Calculated properties

Within DFT (LDA), Sc₇Ge₂Te₂ [Imm2, #44] is found to have an electronic DOS in a window of about ±0.4 eV centered on the Fermi energy of 1.069 states/eV per atom.
Within DFT-r2SCAN, Ti₈Fe₆IrRh [I4/mmm, #139] (remark: doubtful) is found to have an electronic DOS in a window of about ±0.4 eV centered on the Fermi energy of 0.560 states/eV per atom, a spin polarization near the Fermi level of 17.21 %, a Hill-averaged shear modulus G_H of 82.69 GPa, a Young's modulus E in the Hill approximation of 202.9 GPa, an elastic constant C11 of 236.0 GPa and an elastic constant C12 of 83.16 GPa.
Rh₂Cu₄Al₉ [P3̄m1, #164] was studied in MS-PBEl, where its electronic DOS in a window of about ±0.4 eV centered on the Fermi energy equals 0.207 states/eV per atom.
Within r2SCAN+D3(BJ), ordered ZrPtSe₃.₅Te₀.₅ [P3m1, #156] is found to have an electronic DOS in a window of about ±0.4 eV centered on the Fermi energy of 0.180 states/eV per atom.
WMo₂IrO₈ [P2/m, #10] was studied in optB88-vdW+U, where its electronic DOS in a window of about ±0.4 eV centered on the Fermi energy equals 0.438 states/eV per atom.
FeRh₂In [Pm3̄m, #221] was studied in DFT-PBEsol, where its electronic DOS in a window of about ±0.4 eV centered on the Fermi energy equals 0.749 states/eV per atom, its spin polarization near the Fermi level equals -60.80 %, its Hill-averaged shear modulus G_H equals 48.52 GPa, its Young's modulus E in the Hill approximation equals 134.5 GPa, its maximum local spin moment equals 3.192 μB and its magnetocrystalline anisotropy energy E_MCA (positive favors an easy axis) equals 0.000 meV atom⁻¹.
Within rev-vdW-DF2, Zr₃Te₂Se [C2/m, #12] is found to have an electronic DOS in a window of about ±0.4 eV centered on the Fermi energy of 0.575 states/eV per atom.
ordered Ta₀.₅Nb₀.₅Pd₃ [P2₁/m, #11] (at 4 GPa) was studied in DFT-r2SCAN, where its electronic DOS in a window of about ±0.4 eV centered on the Fermi energy equals 0.518 states/eV per atom.
Within DFT-HSE06, Ru5Rh [C2/m] (+1.2% biaxial strain in the (001) plane) is found to have an electronic DOS in a window of about ±0.4 eV centered on the Fermi energy of 0.721 states/eV per atom.
Within DFT-PBEsol, Ni₃GeSe₄ [Fmm2, #42] is found to have an electronic DOS in a window of about ±0.4 eV centered on the Fermi energy of 0.742 states/eV per atom.
CoPtNi₂Si₄ [I4mm, #107] (I4mm order with 20% unlike pairs) was studied in DFT (LDA), where its electronic DOS in a window of about ±0.4 eV centered on the Fermi energy equals 0.380 states/eV per atom.
Within DFT-r2SCAN, SrNi₄O₈ [R3̄m, #166] is found to have an electronic DOS in a window of about ±0.4 eV centered on the Fermi energy of 0.385 states/eV per atom, a spin polarization near the Fermi level of 14.99 % and a maximum local spin moment of 1.620 μB.
Measurements on unstrained ZnV2O4 (I41/amd) find an ordered moment of 0.65 μB (for V, 1.8 K, neutron powder diffraction). Within BEEF-vdW, ZnV₂O₄ [I4₁/amd, #141] (+3% biaxial strain in the (100) plane, other dimensions held) is found to have an electronic DOS in a window of about ±0.4 eV centered on the Fermi energy of 0.642 states/eV per atom and a maximum local spin moment of 1.689 μB.
Within DFT-PBEsol, NpSi3 [P4/mmm] (+2.4% biaxial strain in the (001) plane, other dimensions held) is found to have an electronic DOS in a window of about ±0.4 eV centered on the Fermi energy of 1.171 states/eV per atom, a maximum local spin moment of 2.633 μB, a total energy per atom referenced to zero strain of 16.27 meV atom⁻¹ and a mean in-plane stress (negative in compression) of 6.549 GPa.
Within OFR2, Co2HfZr2S8 [C2/m] is found to have an electronic DOS in a window of about ±0.4 eV centered on the Fermi energy of 0.422 states/eV per atom.
Within SCAN+rVV10, MgScCuZn [P-43m] is found to have an electronic DOS in a window of about ±0.4 eV centered on the Fermi energy of 0.504 states/eV per atom.